Relaxed structures from a DFT study of Mn on Zr's site in HfZrO4 (Cmmm)

They can include metastable forms and reference structures, such as a clean host or a free molecule. Learned potentials proposed many of the starting structures, and made any amorphous part.

A periodic cell (Hf12MnO48Zr11, charge +3), relaxed in HSE06 with forces of up to 0.13 eV/Å left:
72
Lattice="6.855 -6.8707 0 -6.855 -6.8707 0 0 0 -9.7154" pbc="T T T"
O -1.344 -10.299 -9.71
O 1.359 -10.343 -9.698
Hf -6.815 -6.887 -9.685
O 4.799 -6.862 -9.706
O -1.359 -3.459 -9.704
O -4.656 -6.893 -9.555
O -2.137 -6.924 -9.514
O 0.016 -12.43 -8.073
Zr -0.008 -10.318 -8.096
O 3.43 -8.998 -8.1
O -3.455 -8.803 -8.074
O 0.026 -8.211 -8.124
Mn -3.401 -7 -8.124
Zr 3.443 -6.837 -8.098
O -0.012 -5.56 -8.13
O -3.429 -5.001 -8.098
O 3.43 -4.71 -8.096
Zr 0.004 -3.446 -8.098
O -0.022 -1.343 -8.081
O -4.707 -6.949 -6.69
O -2.178 -6.895 -6.665
O -1.341 -10.299 -6.48
O 1.355 -10.323 -6.493
Hf -0.022 -6.889 -6.514
O 2.071 -6.863 -6.498
O 4.715 -6.869 -6.46
Hf 6.719 -6.89 -6.478
O -1.364 -3.474 -6.499
O 1.335 -3.446 -6.481
Hf -3.426 -10.301 -6.446
Hf 3.421 -10.189 -6.404
O 0.046 -12.432 -4.893
Zr 0.001 -10.316 -4.857
O -3.434 -8.925 -4.875
O -0.063 -8.196 -4.87
O -0.088 -5.573 -4.877
O -3.44 -4.777 -4.896
O 3.417 -4.728 -4.855
Zr -0.001 -3.458 -4.861
O 0.019 -1.34 -4.883
O 3.416 -8.96 -4.833
Zr -3.24 -6.853 -4.849
Zr 3.337 -6.821 -4.843
O -4.736 -6.86 -3.317
O 4.769 -6.84 -3.273
Hf 0.002 -0.012 -3.261
Hf -3.428 -10.253 -3.238
O -1.334 -10.327 -3.237
O 1.338 -10.302 -3.238
O -2.119 -6.858 -3.187
Hf -0.001 -6.882 -3.225
O 2.09 -6.842 -3.209
Hf -3.429 -3.476 -3.242
O 1.333 -3.455 -3.241
O -1.342 -3.436 -3.242
Zr -3.616 -6.847 -1.669
O 0.093 -12.442 -1.608
Zr -0.002 -10.328 -1.619
O 3.44 -8.959 -1.649
O -3.411 -8.921 -1.595
O -0.023 -8.206 -1.597
Zr 3.526 -6.822 -1.64
O -0.039 -5.561 -1.593
O -3.417 -4.776 -1.59
O 3.436 -4.725 -1.616
Zr -0.005 -3.444 -1.625
O 0.07 -1.325 -1.615
Hf 3.429 -10.189 -0.079
Hf 0.165 -6.884 -0.006
O 2.158 -6.868 -0.018
O 1.336 -3.429 -0.001
Hf 3.416 -3.433 -0.026

A periodic cell (Hf12MnO48Zr11, charge +1, net moment 2 μB), relaxed in HSE06:
72
Lattice="6.855 -6.8707 0 -6.855 -6.8707 0 0 0 -9.7154" pbc="T T T"
O -1.355 -10.274 -9.701
Hf -6.824 -6.856 -9.7
Hf -0.029 -6.856 -9.7
O 1.359 -3.403 -9.701
O -4.692 -6.837 -9.564
O -2.16 -6.836 -9.564
O -0.03 -12.394 -8.1
Zr 0.014 -10.296 -8.1
O 3.429 -9.038 -8.1
O -3.426 -8.778 -8.1
O 0.015 -8.194 -8.1
Zr 3.429 -6.915 -8.1
Mn -3.426 -6.741 -8.099
O 0.033 -5.524 -8.1
O -3.426 -4.886 -8.1
O 3.429 -4.739 -8.1
Zr -0.011 -3.426 -8.1
O -0.012 -1.324 -8.1
O -4.691 -6.836 -6.635
O -2.16 -6.837 -6.635
O -1.355 -10.273 -6.499
O 1.335 -10.316 -6.477
Hf -6.823 -6.856 -6.5
Hf -0.028 -6.856 -6.5
O 2.09 -6.873 -6.482
O 4.768 -6.873 -6.482
Hf -3.426 -3.489 -6.472
O -1.332 -3.445 -6.477
O 1.358 -3.403 -6.499
Hf 3.429 -3.541 -6.41
O 0.03 -12.404 -4.87
Zr 0 -10.292 -4.861
O -3.426 -8.988 -4.878
O 3.429 -9.016 -4.877
O -0.051 -8.186 -4.878
Zr -3.425 -6.889 -4.912
Zr 3.429 -6.929 -4.86
O -0.027 -5.533 -4.87
O -3.426 -4.796 -4.854
Zr 0.004 -3.422 -4.861
O 0.054 -1.315 -4.878
O 3.429 -4.782 -4.842
Hf -3.426 -10.27 -3.242
O -1.337 -10.312 -3.242
O 1.331 -10.281 -3.242
Hf -6.83 -6.862 -3.242
O -4.739 -6.885 -3.242
O -2.113 -6.885 -3.242
Hf -0.021 -6.862 -3.242
O 2.09 -6.904 -3.242
O 4.769 -6.904 -3.242
Hf -3.426 -3.467 -3.242
O -1.327 -3.41 -3.242
O 1.34 -3.442 -3.242
O 0.03 -12.404 -1.614
Zr 0 -10.293 -1.623
O -3.426 -8.989 -1.605
O 3.429 -9.016 -1.607
O -0.051 -8.186 -1.606
Zr -3.426 -6.889 -1.571
Zr 3.429 -6.929 -1.624
O -0.027 -5.533 -1.614
O -3.426 -4.796 -1.63
O 3.429 -4.782 -1.642
Zr 0.003 -3.421 -1.623
O 0.054 -1.315 -1.606
Hf 3.429 -3.541 -0.074
O 1.335 -10.316 -0.007
O 2.09 -6.873 -0.002
O 4.768 -6.873 -0.002
Hf -3.426 -3.489 -0.012
O -1.332 -3.445 -0.007

A periodic cell (Hf12MnO48Zr11, charge +3, net moment 2 μB), relaxed in DD-RSH-CAM with forces of up to 0.16 eV/Å left:
72
Lattice="6.855 -6.8707 0 -6.855 -6.8707 0 0 0 -9.7154" pbc="T T T"
O -1.347 -10.296 -9.705
O 1.358 -10.336 -9.706
Hf -6.841 -6.871 -9.685
Hf 0.013 -6.87 -9.709
O 4.76 -6.87 -9.701
O -1.345 -3.448 -9.704
O 1.361 -3.406 -9.707
O -4.653 -6.874 -9.535
O -2.159 -6.87 -9.543
Mn -3.349 -6.888 -8.171
O -0.011 -12.415 -8.073
Zr 0.008 -10.302 -8.101
O 3.414 -9.013 -8.101
O -3.412 -8.773 -8.108
O 0.029 -8.202 -8.103
Zr 3.359 -6.878 -8.117
O 0.038 -5.538 -8.104
O -3.432 -4.942 -8.102
O 3.414 -4.725 -8.101
Zr 0.01 -3.439 -8.101
O -0.009 -1.326 -8.073
O -4.705 -6.883 -6.707
O -2.186 -6.864 -6.68
O -1.358 -10.288 -6.499
O 1.354 -10.33 -6.49
Hf -0.023 -6.868 -6.503
O 2.078 -6.87 -6.468
O 4.685 -6.868 -6.478
Hf 6.677 -6.869 -6.484
O -1.355 -3.455 -6.5
O 1.357 -3.409 -6.489
Hf 3.425 -10.198 -6.403
Hf 3.426 -3.564 -6.393
O 0.025 -12.422 -4.888
Zr -0.003 -10.301 -4.86
O -3.429 -8.954 -4.906
O -0.061 -8.188 -4.871
O -0.061 -5.552 -4.87
O -3.432 -4.793 -4.903
Zr -0.004 -3.437 -4.859
O 0.025 -1.318 -4.889
O 3.423 -8.985 -4.83
Zr -3.267 -6.872 -4.803
Zr 3.38 -6.879 -4.821
O 3.423 -4.764 -4.825
O -4.69 -6.875 -3.256
O 4.775 -6.877 -3.257
O -1.332 -10.309 -3.244
O 1.332 -10.304 -3.248
Hf -3.429 -10.226 -3.245
Hf -6.815 -6.871 -3.246
O -2.098 -6.875 -3.195
Hf 0.026 -6.871 -3.227
O 2.101 -6.877 -3.221
Hf -3.429 -3.513 -3.243
O -1.333 -3.43 -3.244
O 1.332 -3.434 -3.248
O 3.438 -8.986 -1.66
O 3.438 -4.764 -1.667
O 0.057 -12.427 -1.605
Zr 0.003 -10.309 -1.626
O -3.427 -8.975 -1.597
O -0.024 -8.198 -1.606
Zr -3.473 -6.873 -1.556
Zr 3.485 -6.88 -1.641
O -0.026 -5.544 -1.607
O -3.426 -4.775 -1.599
Zr 0.002 -3.431 -1.626
O 0.055 -1.315 -1.604
Hf 3.435 -10.204 -0.089
Hf 3.435 -3.56 -0.099
O 2.106 -6.87 -0.03

A periodic cell (Hf12MnO48Zr11, charge +1, net moment 4 μB), relaxed in DD-RSH-CAM:
72
Lattice="6.855 -6.8707 0 -6.855 -6.8707 0 0 0 -9.7154" pbc="T T T"
O -1.352 -10.279 -9.703
Hf -6.823 -6.858 -9.698
Hf -0.028 -6.858 -9.698
O 1.356 -3.408 -9.703
O -4.685 -6.832 -9.56
O -2.168 -6.832 -9.56
O -0.027 -12.398 -8.1
Zr 0.011 -10.299 -8.1
O 3.429 -9.037 -8.1
O -3.426 -8.782 -8.1
O 0.014 -8.195 -8.1
Zr 3.429 -6.912 -8.1
Mn -3.426 -6.715 -8.1
O 0.031 -5.527 -8.1
O -3.426 -4.866 -8.1
O 3.429 -4.734 -8.1
Zr -0.008 -3.428 -8.1
O -0.011 -1.324 -8.1
O -4.684 -6.831 -6.639
O -2.167 -6.832 -6.64
O -1.353 -10.279 -6.497
O 1.329 -10.315 -6.477
Hf -6.824 -6.859 -6.501
Hf -0.028 -6.858 -6.501
O 2.096 -6.875 -6.482
O 4.762 -6.875 -6.482
Hf -3.426 -3.481 -6.471
O -1.326 -3.445 -6.477
O 1.356 -3.408 -6.497
Hf 3.429 -3.543 -6.407
O 0.03 -12.409 -4.87
Zr 0 -10.294 -4.862
O -3.426 -8.991 -4.877
O 3.429 -9.018 -4.873
O -0.049 -8.185 -4.878
Zr -3.427 -6.888 -4.913
Zr 3.429 -6.93 -4.86
O -0.027 -5.538 -4.87
O -3.425 -4.793 -4.856
Zr 0.004 -3.424 -4.862
O 0.052 -1.314 -4.878
O 3.429 -4.78 -4.843
Hf -3.426 -10.273 -3.242
O -1.333 -10.313 -3.242
O 1.326 -10.285 -3.242
Hf -6.831 -6.863 -3.242
O -4.734 -6.884 -3.243
O -2.117 -6.884 -3.241
Hf -0.021 -6.864 -3.242
O 2.095 -6.903 -3.242
O 4.763 -6.903 -3.242
Hf -3.426 -3.469 -3.242
O -1.322 -3.414 -3.242
O 1.336 -3.443 -3.242
O 0.03 -12.409 -1.614
Zr 0 -10.295 -1.622
O -3.426 -8.991 -1.607
O 3.429 -9.018 -1.611
O -0.049 -8.185 -1.606
Zr -3.425 -6.888 -1.571
Zr 3.429 -6.93 -1.624
O -0.026 -5.538 -1.614
O -3.426 -4.793 -1.628
O 3.429 -4.78 -1.641
Zr 0.003 -3.423 -1.622
O 0.053 -1.314 -1.606
Hf 3.429 -3.543 -0.077
O 1.33 -10.316 -0.007
O 2.096 -6.875 -0.002
O 4.762 -6.875 -0.002
Hf -3.426 -3.481 -0.013
O -1.326 -3.445 -0.007

A periodic cell (Hf12MnO48Zr11, charge +2, atomic moments summing to 1.2 μB), relaxed in r2SCAN with forces of up to 0.29 eV/Å left:
72
Lattice="6.855 -6.8707 0 -6.855 -6.8707 0 0 0 -9.7154" pbc="T T T"
O -1.353 -10.272 -9.71
O 1.356 -10.343 -9.711
Hf -6.828 -6.872 -9.699
Hf -0.029 -6.872 -9.698
O 4.782 -6.872 -9.714
O -1.354 -3.472 -9.71
O 1.356 -3.401 -9.711
O -4.71 -6.871 -9.56
O -2.149 -6.871 -9.562
O -0.028 -12.415 -8.097
Zr 0 -10.307 -8.098
O 3.427 -9.037 -8.098
O -3.428 -8.782 -8.098
O 0.027 -8.2 -8.099
Mn -3.428 -6.87 -8.096
Zr 3.426 -6.873 -8.099
O 0.028 -5.544 -8.099
O -3.428 -4.958 -8.098
O 3.427 -4.708 -8.098
Zr -0.001 -3.437 -8.098
O -0.027 -1.329 -8.097
O -4.707 -6.871 -6.632
O -2.146 -6.871 -6.634
O -1.357 -10.272 -6.485
O 1.353 -10.343 -6.486
Hf 3.424 -10.307 -6.458
Hf -6.826 -6.872 -6.498
Hf -0.029 -6.872 -6.499
O 2.072 -6.871 -6.482
O 4.784 -6.871 -6.483
O -1.357 -3.472 -6.485
O 1.353 -3.401 -6.486
Hf 3.425 -3.437 -6.458
O 0.042 -12.421 -4.873
Zr 0.001 -10.304 -4.852
O -3.428 -8.977 -4.856
O 3.426 -9 -4.874
O -0.046 -8.191 -4.873
Zr -3.424 -6.872 -4.915
Zr 3.426 -6.873 -4.86
O -0.046 -5.552 -4.873
O -3.428 -4.768 -4.856
O 3.426 -4.744 -4.875
Zr 0 -3.439 -4.852
O 0.042 -1.322 -4.873
Hf -3.428 -10.282 -3.24
O -1.349 -10.329 -3.241
O 1.348 -10.284 -3.24
Hf -6.83 -6.872 -3.24
O -4.75 -6.872 -3.241
O -2.106 -6.872 -3.237
Hf -0.026 -6.872 -3.241
O 2.073 -6.872 -3.24
O 4.781 -6.872 -3.242
Hf -3.428 -3.461 -3.24
O 1.348 -3.459 -3.24
O -1.349 -3.414 -3.241
O 0.044 -12.423 -1.608
Zr -0.001 -10.31 -1.629
O -3.428 -8.977 -1.625
O 3.427 -9 -1.606
O -0.043 -8.193 -1.607
Zr -3.432 -6.872 -1.562
Zr 3.428 -6.873 -1.622
O -0.043 -5.551 -1.607
O -3.429 -4.768 -1.625
O 3.428 -4.743 -1.606
Zr -0.003 -3.434 -1.629
O 0.044 -1.321 -1.608
O 2.071 -6.872 0.001
Hf -3.426 -3.436 -0.022
Hf 3.429 -3.438 -0.023
